Computed values

1. CuAsSe2, (100) film, about 8 Å thick (on the ordered crystal's own axes), with Bi for the outermost As: HISS computed smallest direct gap 1.352 eV
2. Cs2SrSn2Se4(010) [C2/m], 4.2 Å slab: r²SCAN (remark: doubtful: the cells may differ in a second way, such as a distortion that only some of them made, so their differences needn't come from the stated change) computed smallest direct gap 1.437 eV
3. ordered In0.75Ga0.25Se [Cm]: r²SCAN+D3(BJ) computed smallest direct gap 0.902 eV
4. YSbS3 [P21/m], (010) surface, 8.1 Å film: HSE computed smallest direct gap 2.408 eV
5. Sr2AsCl [R-3m]: HSE computed smallest direct gap 2.050 eV
6. aluminum niobate [P2/c]: HSE computed smallest direct gap 5.016 eV
7. titanium dioxide-II(110) [Pbcn], 10.5 Å slab: GGA-PBEsol computed smallest direct gap 2.693 eV [experiment: bulk TiO2 (anatase, I41/amd): smallest direct gap = 3.5 eV]
8. Mg2CdZnSe4(100) [I-42m], 8.9 Å slab: HISS computed smallest direct gap 1.506 eV
9. Ra2TeH2 [I4/mmm], (101) surface, 4.2 Å film: HSE computed smallest direct gap 2.689 eV
10. Zn2SnSiN4 [Pmn21]: HSE computed smallest direct gap 2.589 eV
11. Ga3AlP2Sb2(11-20) [R3m], 6.1 Å slab: r²SCAN computed smallest direct gap 0.483 eV
12. La2PdO2(101) [I4/mmm], 11.3 Å slab: HSEsol (remark: doubtful: the gap is so narrow that the bands may be crossed or inverted) computed smallest direct gap 0.105 eV
13. WSSe [Pnnm]: GLLB-SC computed smallest direct gap 1.830 eV [experiment: WSSe (alloy, P63/mmc): optical gap = 1.77 eV (1 layer, micro-photoluminescence peak)]
14. Al3PAs2(100) [C2], 11.9 Å slab: HISS computed smallest direct gap 2.050 eV
15. α-cristobalite silica(101) [P41212], 4.1 Å slab: r²SCAN+D4 computed smallest direct gap 6.465 eV [experiment: bulk SiO2 (P42/mnm): optical gap = 8.75 eV (single crystal, 290 K, optical absorption threshold)]
16. MgCdSeTe(010) [Cc], 17.6 Å slab: GGA-PBEsol computed smallest direct gap 1.698 eV